Calculated properties

LDA run on Ti8C2SeS (C222, #21) finished: energy of formation = -0.6 eV/atom
MACE-MPA-0 (machine-learned potential) run on WC-type MoC, W at the Mo position (W_{Mo}), 1 out of 18 finished: substitution energy = -0.1 eV
PBE run on corundum-type In2O3 (R-3c, #167), (0001) slab, 9.6-Å-thick slab finished: ionization energy = 6.3 eV; vs experiment: In2O3 (Ia-3): ionisation energy 8.15 eV
PBE+D3(BJ) run on SnO (Pmn21, #31) finished: lattice constant a = 3.330 Å, lattice constant b = 5.682 Å, lattice constant c = 3.944 Å, density = 5.995 g/cm³, mean distance to the nearest neighbour = 2.142 Å, mean spacing of the layers = 5.683 Å; vs experiment: SnO (P4/nmm): density 6.45 g/cm³ (given as specific gravity)
PET-OMat-S (machine-learned potential) run on ordered PbS0.6Se0.4 (C2/m, #12), neutral missing Se atom (v_{Se}), supercell size: 30 atoms, reference: pure elements finished: defect formation energy = 2.2 eV
PBEsol run on AlAuS3 (Cc, #9), (010) slab, 22.5-Å-thick slab finished: theoretical band gap = 0.3 eV
PBE+SOC run on ordered Ga0.5Al0.5 (R-3m, #166) finished: density of states within about 0.4 eV of the Fermi level = 0.409 states/eV per atom
PBE run on NiCoGeSi (Pmn21, #31), (010) slab, 5.3-Å-thick slab finished: surface energy = 2.0 J/m2
r²SCAN run on AlTa (P-6m2, #187), (11-20) slab, 5.9-Å-thick slab finished: work function = 3.8 eV
SevenNet-0+D3(BJ) (machine-learned potential) run on Sn2GeSiO8 (Cmm2, #35), neutral missing Sn atom (v_{Sn}) (site 1 of 2), supercell size: 24 atoms, reference: pure elements finished: defect formation energy = 10.9 eV
MACE-MPA-0 (machine-learned potential) run on Al3NiPtCo (C2/m, #12) finished: lowest optical phonon at the zone centre (negative if imaginary) = 71.07 cm⁻¹
r2SCAN+D3(BJ) run on BiSbSe2Te (R3m, #160), freestanding sheet, layer count 3 finished: electron affinity = 4.7 eV
PET-OMat-S (machine-learned potential) run on Pt3PdS3Te (Pm, #6) finished: energy of formation = -0.3 eV/atom
PET-OMat-S (machine-learned potential) run on Mo2ZrTiO8 (C222) finished: shear modulus (Hill average) = 40.75 GPa, Young's modulus (Hill average) = 113.0 GPa, highest zone-centre vibration of the computed cell = 740.8 cm⁻¹, Poisson's ratio (Hill average) = 0.386, longitudinal speed of sound in a polycrystal = 6.793 km/s, transverse speed of sound in a polycrystal = 2.924 km/s
PBE run on marcasite FeTe2 (Pnnm), (110) surface, 11.9 Å film (remark: doubtful: it includes the strain energy of another functional's geometry) finished: surface energy = 0.8 J/m2
rVV10 run on ordered WSe1.5Te0.5 (Cm, #8) finished: lattice constant a = 6.808 Å, lattice constant b = 27.21 Å, lattice constant c = 3.410 Å
PBEsol run on tetragonal perovskite RuSrO3 (I4/mcm, #140) finished: density of states within about 0.4 eV of the Fermi level = 0.561 states/eV per atom, spin polarisation near the Fermi level = -20.44 %, largest spin moment on one atom = 1.196 μB; vs experiment: RuSrO3 (Pnma): ordered moment 1.4 μB (for Ru, neutron powder diffraction)
SevenNet-l3i5 (machine-learned potential) run on SnAuLi (P63/mmc, #194) finished: volume = 20 Å³/atom; vs experiment: volume 19.01 Å³/atom (diffraction)
PBEsol run on ordered In0.2Ga0.8P (R3m, #160) finished: lattice constant a = 3.903 Å, lattice constant c = 47.98 Å, density = 4.317 g/cm³, mean distance to the nearest neighbour = 2.366 Å, shortest distance between two atoms = 2.342 Å
PBE+D3(BJ) run on ZrCl4 (P2/c, #13) (remark: doubtful) finished: hole mass (harmonic mean over directions) = 1.854 m_e
MACE-MPA-0 (machine-learned potential) run on θ-Al2O3 (C2/m, #12), Zr at the Al position (Zr_{Al}) (4-fold site), 1 out of 12 finished: substitution energy = 1.0 eV
PW91 run on SnGe2SeTe2 (Cm, #8) (remark: doubtful: it includes the strain energy of another functional's geometry) finished: energy of formation = -0.2 eV/atom
revPBE+D3(BJ) run on CdAu (R-3m, #166) finished: density of states within about 0.4 eV of the Fermi level = 0.283 states/eV per atom
PBE run on β-GaS, freestanding sheet, layer count 4 finished: theoretical smallest direct gap = 1.829 eV; vs experiment: bulk GaS (hexagonal, P63/mmc): smallest direct gap 3.05 eV
PBE run on NbTaTiC3 (I4mm, #107) finished: density of states within about 0.4 eV of the Fermi level = 0.331 states/eV per atom
optB88-vdW run on LiPtAl2 (Fm-3m) finished: density of states within about 0.4 eV of the Fermi level = 0.212 states/eV per atom
LDA run on W2Ti (P-3m1, #164), (0001) slab, 16.5-Å-thick slab finished: density of states within about 0.2 eV of the Fermi level = 1.007 states/eV per atom
PBEsol run on In2RbCsTe4 (C2, #5), As at the Te position (As_{Te}) (site 2 of 2), 1 out of 16 finished: substitution energy = 1.7 eV
PBE run on PtLiNaH4 (I-4m2, #119) finished: volume = 12 Å³/atom
r²SCAN run on AlCoRuNb (P4mm, #99), (110) slab, 6.5-Å-thick slab finished: work function = 4.6 eV
SCAN run on CsKBa4As2Br4 (Imm2) (remark: doubtful: it includes the strain energy of another functional's geometry) finished: energy of mixing from CsBa2AsBr2 and KBa2AsBr2 in the P-6m2 structure = 3.491 meV/atom
PBE run on BiNi2Y2Sb (R3m, #160), (11-20) slab, 4.5-Å-thick slab finished: mean distance to the nearest neighbour = 2.564 Å, distance between the film's outermost nuclei = 2.642 Å, shortest distance between two atoms = 2.483 Å